Calculated properties

In the lab, unstrained Mg2SiO4 (Pnma) shows a volume of 10.37 Å³/atom (diffraction). According to r2SCAN meta-GGA, forsterite (magnesium orthosilicate) in No. 62 (ε_[100] = +0.75%, uniaxial) has a mean atomic volume of 10 Å³/atom.